Calculated properties

Crystal	Symmetry	System	Functional	Result	expt.
LaYO3	R-3, rhombohedral	gap: HSE06, wavelength: 589, thickness: 500	an independent-particle absorption spectrum (r²SCAN, shifted to HSE06's gap)	theoretical height of the onset of absorption above the band gap 0.08 eV; refractive index at 589 nm 1.96; birefringence at 589 nm 0.000	-
TlSr2Cl5	P21/c	(101) surface	r²SCAN+rVV10	surface energy 0.40 J/m²	-
YHf4N6	Cmcm, orthorhombic	-	r²SCAN	shear modulus 141 GPa; Young's modulus 350 GPa	-
Cr8Se13	C2/m, monoclinic	-	r²SCAN	bulk modulus 45 GPa	-
KNaIr4Zn2Ge4	P4mm, tetragonal	-	r²SCAN+rVV10	mean surface energy of the equilibrium shape 0.53 J/m²; share of the equilibrium shape on its main form of face 71 %; flatness of the equilibrium shape 5; elongation of the equilibrium shape 1; sphericity of the equilibrium shape 0.62; formation energy of a 5 nm particle -0.183 eV per atom	-
La2SbN	P4/nmm	(001) surface	r²SCAN+rVV10	work function 3.65 eV	-
ZrRhGe	Pnma, orthorhombic	(112)-oriented surface	r²SCAN	surface energy 1.85 J/m²	-
Zr3N4	P63/m, hexagonal	-	r²SCAN	volume 17.0 Å³ per atom	Zr3N4 (I-43d): volume 10.94 Å³/atom (diffraction)
Pd2CuGa	I4/mmm	(101) surface	r²SCAN	surface energy 1.66 J/m²	-
Cu5S3	P63/mmc	-	r²SCAN	formation energy -0.21 eV per atom	-
NiP2	Pnnm, orthorhombic	(101)-oriented surface, slab: large	RPBE	adsorption energy of COOH by RPBE -0.26 eV; adsorption energy of HCOO by RPBE -0.33 eV; adsorption energy of COOH less that of HCOO by RPBE 0.07 eV	-
KB4CN3	Cmcm, orthorhombic	-	r²SCAN	density 1.86 g/cm³; energy above competing phases 10 meV/atom; cohesive energy 6.30 eV/atom	-
LiNiSi2O6	P21/c, monoclinic	-	r²SCAN+U	bulk modulus 92 GPa	-
Li5Rh3In8	Pm-3m, cubic	-	r²SCAN	formation energy -0.44 eV per atom	-
Nb8Ga3N4	P-6m2, hexagonal	-	r²SCAN	formation energy -0.80 eV per atom	-
Hf6Ga3Ge6SiTe2	Imm2, orthorhombic	-	r²SCAN+rVV10	formation energy -0.61 eV per atom	-